{"compound": "ordered Cs1.5Na1.5As", "space_group": "No. 166", "system": "Sb incorporated on the As sublattice, 1 in 8", "method": "RS-DDH", "calculated largest energy gap near the Fermi level [eV]": 1.020, "calculated electronic gap between occupied and empty levels [eV]": 1.020}
{"compound": "Hf3CrAl3Ge2", "space_group": "P31m", "system": "neutral Al vacancy, 27-atom cell, from the pure elements", "method": "AM05", "remark": "doubtful: it includes the strain energy of another functional's geometry", "energy of formation [eV]": 2.27}
{"compound": "TaNb3VN5", "space_group": "P3m1", "system": "neutral Nb vacancy (site 3 of 3), 40-atom cell", "method": "r2SCAN", "average outward relaxation of the first-neighbor shell around the defect [Å]": 0.068, "greatest distance moved by any host atom [Å]": 0.162}
{"compound": "Mn4Co5Ni", "space_group": "No. 123", "system": "Fe incorporated on the Mn sublattice (14-fold site), 25% Fe", "method": "HSE06", "remark": "doubtful: the cell isn't fully relaxed", "density of states within about 0.4 eV of the Fermi energy [states/eV per atom]": 0.281, "spin polarization near the Fermi level [%]": -14.56, "net spin magnetization integrated over the cell [μB]": 24.42, "largest local magnetic moment (spin contribution) [μB]": 3.932}
{"compound": "fergusonite yttrium orthoniobate", "system": "Sc incorporated on the Nb sublattice, 1 in 4", "method": "PBEsol", "calculated largest energy gap near the Fermi level [eV]": 3.366, "calculated electronic gap between occupied and empty levels [eV]": 0.034, "expt.": "YNbO4 (C2/c): optical gap = 4.4 eV (at an unstated temperature, from Tauc plots of transmittance, on a single crystal)"}
{"compound": "CaPtGe (10-10) surface", "space_group": "No. 189", "system": "6.1 Å film", "method": "r2SCAN", "mean distance to the closest neighbouring atom [Å]": 2.665, "vertical distance between the film's topmost and bottommost nuclei [Å]": 4.932, "shortest interatomic contact [Å]": 2.531}
{"compound": "BaIrRhB2 (100) surface", "space_group": "No. 119", "system": "3.9 Å film", "method": "PBEsol", "remark": "doubtful", "density of states within about 0.2 eV of the Fermi energy [states/eV per atom]": 0.561}
{"compound": "tetra-auricupride (AuCu)", "system": "Zn incorporated on the Cu sublattice, 1 in 16", "method": "PBEsol", "energy of substitution [eV]": -0.38}
{"compound": "Y4CoAg (001) surface", "space_group": "No. 15", "system": "11.6 Å film", "method": "HISS", "E_vac − EF [eV]": 2.92}
{"compound": "Ta4VMo (101) surface", "space_group": "No. 123", "system": "12.1 Å film", "method": "PBEsol", "E_surf [J/m2]": 3.10}
{"compound": "W3Mo", "space_group": "Fm-3m", "system": "neutral Mo-on-W antisite (next to 4 Mo and 4 W), 32-atom cell", "method": "r2SCAN+SOC", "remark": "doubtful", "density of states within about 0.4 eV of the Fermi energy [states/eV per atom]": 0.506}
{"compound": "Na2MoF6", "space_group": "P-31m", "system": "neutral F interstitial, 27-atom cell", "method": "r2SCAN", "calculated largest energy gap near the Fermi level [eV]": 2.731}